Simulation summary

Compound  Symmetry  Functional  Result  experiment
Cd3Y  Pm-3m  r2SCAN meta-GGA  magnetization M 0.0 Bohr magnetons per atom  -
Li5BiO5  C2/m  a calculation of effective masses (r2SCAN on HSE06's structure, without spin-orbit coupling)  ⟨mh*⟩ 1.37 m_0; smallest principal effective mass of holes 0.65 m_0; hole effective mass in the heaviest direction 4.12 m_0; hole density-of-states effective mass 2.55 m_0; energy separation between the highest and second-highest valence bands at the VBM k-point 0.63 eV; smallest energy separation to the next band among states near the valence band maximum 0.12 eV  -
ZrCl4  Pca21  HSE06+D3  volume per atom 27 A^3/atom  ZrCl4 (P2/c): volume 27.82 Å³/atom (diffraction)
Cs3Cl2  R-3m  rev-vdW-DF2  volume per atom 54 A^3/atom  -